formula & space group & case & functional & remark & result & experiment \\
\hline
Al6Ca3SrO13 & R3m, No. 160 & - & PBEsol & - & ρ 2.760 g/cm³; nearest-neighbor distance averaged over all atoms 1.875 Å; unit-cell parameter a 12.47 Å; unit-cell parameter c 7.739 Å; average distance from Ca to its 4 nearest neighbors 2.275 Å; average distance from Sr to its 4 nearest neighbors 2.397 Å & - \\
HgMgS2(110) surface & P4/mmm, No. 123 & film 13.6 angstroms in thickness & LDA & - & mean density of states in a window of roughly ±0.2 eV centred on EF 0.224 states/eV per atom & - \\
rocksalt BaS(110) surface & Fm-3m, No. 225 & film 17.8 angstroms in thickness & PBE & - & valence band maximum below the vacuum level 3.69 eV & BaS (cubic, Fm-3m): ionisation energy 4.9 eV (298 K, photoelectric threshold) \\
Ga2PAs & P3m1 & (11-20) surface, 7.8 Å film & PBEsol & - & E_vac − E_CBM 3.88 eV & - \\
CsMgF3 & Pm-3m & In substituting for Mg, 12.5% In & r2SCAN & - & unit-cell parameter a 4.241 Å; average bond length at the dopant site (6 nearest neighbors) 2.309 Å; per-atom volume change ΔV/V0 4.037 % & - \\
Te2MoO9 & P-3m1 & - & PBEsol & - & V/N 13.5 Å^3/atom & - \\
Ga2O3 & - & (100) slab, ≈12 Å thick, Ga → In substitution at the outermost Ga sites & AM05 & - & E_vac − E_CBM 4.80 eV & - \\
SnIn & Pm-3m, No. 221 & aluminum incorporated on the indium sublattice, 1-in-16 replacement & revPBE+D3(BJ) & doubtful: it includes the strain energy of another functional's geometry & substitution energy E_sub 0.42 eV & - \\
Pb3CdS4 & R-3m & - & PBE & - & Debye temperature ΘD from the average sound velocity 201.4 K & - \\
BiSb3SeTe5 & Cm, No. 8 & neutral interstitial hydrogen, 30-atom cell, chemical potentials of the pure elements & PET-OMat-S+D3(BJ) (machine-learned potential) & - & energy of formation 0.82 eV & - \\
SnBi2Te4 & - & sheet & r2SCAN & - & valence band maximum below the vacuum level 5.14 eV & - \\
GaIn2Sb3 & Cm, No. 8 & selenium incorporated on the antimony sublattice (next to 2 Ga and 2 In), 1-in-15 replacement & PBEsol & doubtful & substitution energy E_sub -0.34 eV & - \\
MnSe2 & Pa-3, No. 205 & neutral manganese vacancy, 24 atoms/cell & r2SCAN & - & mean density of states in a window of roughly ±0.4 eV centred on EF 0.561 states/eV per atom; spin polarisation in the vicinity of the Fermi level -17.19 %; total spin magnetic moment of the cell 17.17 Bohr magnetons; maximum atom-resolved spin moment 3.522 Bohr magnetons & - \\
A15 IrTi3 & - & - & PBEsol & - & mean density of states in a window of roughly ±0.4 eV centred on EF 1.312 states/eV per atom & - \\
zinc-blende CdTe & F-43m & (110) surface, 11.6 Å film & PBEsol & - & valence band maximum below the vacuum level 5.23 eV & ionisation energy 5.78 eV ((110) face, photothreshold) \\
CaCu5-type Cu5Sr & - & - & PBEsol & - & unit-cell parameter a 5.182 Å; unit-cell parameter c 3.952 Å & a = 5.261, c = 4.058 Å (diffraction) \\
TiCoSi & Pnma & - & PBE & - & unit-cell parameter a 6.120 Å; lattice parameter b 3.713 Å; unit-cell parameter c 6.902 Å; ρ 5.713 g/cm³; nearest-neighbor distance averaged over all atoms 2.397 Å; shortest nearest-neighbor distance 2.287 Å & a = 6.1 Å (powder, Guinier X-ray diffraction, on the paper's own axes) \\
Cd5S2SeTe2(11-20) surface & R3m, No. 160 & film 6.5 angstroms in thickness & PET-MAD-S 1.6 (machine-learned potential) & - & γ_surf 0.34 J/m^2 & - \\
HfTiN2 & P4/mmm & (110) surface, 10.9 Å film & PBE & - & mean density of states in a window of roughly ±0.2 eV centred on EF 0.396 states/eV per atom & - \\
PbCdTe2 & R-3m & - & PET-OMat-S (machine-learned potential) & - & elastic constant C44 16.49 GPa & - \\
epsilon-FeSi-type NiSi & - & neutral nickel vacancy, Ni-rich case, periodic cell with 32 atoms & PET-OMat-S (machine-learned potential) & - & energy of formation 1.11 eV & - \\
InAlO3 & R3c, No. 161 & - & WC & doubtful: it includes the strain energy of another functional's geometry & In2O3–Al2O3 mixing energy (R-3c endmembers as reference) 41.83 meV/atom & - \\
Hf2SSeTe2 & Cm, No. 8 & iodine incorporated on the sulfur sublattice (site 2 of 2), 1-in-4 replacement & optB88-vdW & - & mean density of states in a window of roughly ±0.4 eV centred on EF 0.217 states/eV per atom & - \\
GaAl2La3O9 & P-3m1, No. 164 & neutral aluminum vacancy, 45-atom cell, chemical potentials of the pure elements & PBE & - & energy of formation 11.52 eV & - \\